Computed values

Crystal; Symmetry; Case; Method; Result; expt.
monoclinic V2H2O; C2/m; -; DFT (r2SCAN); "density 4.13 g/cm³; cohesive energy 4.37 eV/atom"; -
NiV3S6; P1; -; DFT (r2SCAN); formation energy -1.01 eV per atom; -
monoclinic V2F5; C2/c; -; r²SCAN+U; "density 3.86 g/cm³; states at Fermi level 0.44 per eV per atom"; -
U2HfO6; P21/m; -; DFT (r2SCAN); calculated least direct gap 0.44 eV; -
NaRhSe2; P-3m1; -; DFT (r2SCAN); "density 5.77 g/cm³; cohesive energy 3.75 eV/atom"; -
tetragonal CeSi2; I41/amd; -; DFT (r2SCAN); "density 5.34 g/cm³; energy above competing phases -30 meV/atom; cohesive energy 5.11 eV/atom; states at Fermi level 0.71 per eV per atom"; density 5.31 g/cm³ (tetragonal, 298 K)
orthorhombic Ti2ZrN3I3; Pmm2; NSP calculation; r²SCAN+rVV10; formation energy -1.46 eV per atom; -
monoclinic HfFeCsTe4; Cm; -; DFT (r2SCAN); calculated band gap 0.57 eV; -
Ba2BiH; P4/nmm; -; r²SCAN+rVV10; calculated band gap 0.88 eV; -
AgYTe2; P-421m; -; DFT (r2SCAN); magnetic moment 0.00 μB per atom; -
monoclinic PdPb2Br6; P21/c; -; r²SCAN+rVV10; formation energy -0.80 eV per atom; -
AuTeBr7; P-1; -; hybrid DFT (HSE06); calculated band gap 1.84 eV; -
orthorhombic Ta2CaO6; Pmc21; -; DFT-PBE; volume 13.3 Å³ per atom; Ta2CaO6 (Pnma): volume 12.41 Å³/atom (diffraction)
spinel Al2MgS4; -; -; DFT-PBE; volume 19.2 Å³ per atom; Al2MgS4 (Pnma): volume 19.10 Å³/atom (diffraction)
NaThO(BO3); P-6m2; -; DFT (r2SCAN); volume 14.1 Å³ per atom; -
trigonal Mn2Si; P-3m1; -; DFT-PBE; magnetic moment 0.02 μB per atom; -
Gd2Au2Cd; P4/mbm; -; DFT (r2SCAN); bulk modulus 82 GPa; -
tetragonal ReNiF6; I4/m; -; r²SCAN+U; "density 5.17 g/cm³; energy above competing phases -51 meV/atom"; -
trigonal SnBiAgSe3; P3m1; element: Ag; PBEsol, harmonic; "lowest optical phonon at Γ (negative if imaginary) by PBEsol 53 cm⁻¹; highest phonon at Γ without the LO shift by PBEsol 166 cm⁻¹; lowest phonon among the waves that double the cell (negative if imaginary) by PBEsol 19 cm⁻¹; most imaginary phonon (negative, or 0 if there is none) by PBEsol 0 cm⁻¹; top of the phonon spectrum by PBEsol 166 cm⁻¹; mean phonon frequency by PBEsol 92 cm⁻¹"; -
FeOCl-type ZrNBr; -; -; r²SCAN+D4; "density 4.69 g/cm³; energy above competing phases 33 meV/atom"; -
half-Heusler BiMgLi; -; -; r²SCAN+rVV10; energy above competing phases -78 meV/atom; -
NaSrCrH6; F-43m; -; DFT (r2SCAN); "density 2.66 g/cm³; energy above competing phases -22 meV/atom; cohesive energy 2.65 eV/atom"; -
tetragonal Pb2TlRbF6; P4mm; -; HSEsol; volume 19.5 Å³ per atom; -
trigonal NiCoAs2; P-3m1; -; DFT (r2SCAN); "density 8.07 g/cm³; cohesive energy 4.00 eV/atom"; -
vacancy-ordered double perovskite PdCs2Cl6; Fm-3m; -; DFT-PBE; calculated least direct gap 1.45 eV; -
P5Te; C2/m; -; r²SCAN+rVV10; formation energy 0.13 eV per atom; -
hexagonal U2PN; P63/mmc; -; r²SCAN+rVV10; "largest atomic moment 1.84 μB; magnetisation 0.00 T; size of the spin polarisation at Fermi level 0.0 %; lead of parallel spins over the best other order -44 meV per magnetic atom"; -
tetragonal ZnLi2SiO4; I-42m; NSP calculation; r²SCAN+U; formation energy -2.55 eV per atom; -
trigonal LaSiBr; P-3m1; -; optB86b-vdW; volume 27.4 Å³ per atom; -
orthorhombic CoLi2F4; Cmmm; -; DFT-PBE; magnetic moment 0.00 μB per atom; -
WO3; P4mm; -; hybrid DFT (HSE06); calculated band gap 1.77 eV; WO3 (P21/c): band gap 2.6 eV
Mg5TeSe3S; P1; -; hybrid DFT (HSE06); calculated band gap 3.50 eV; -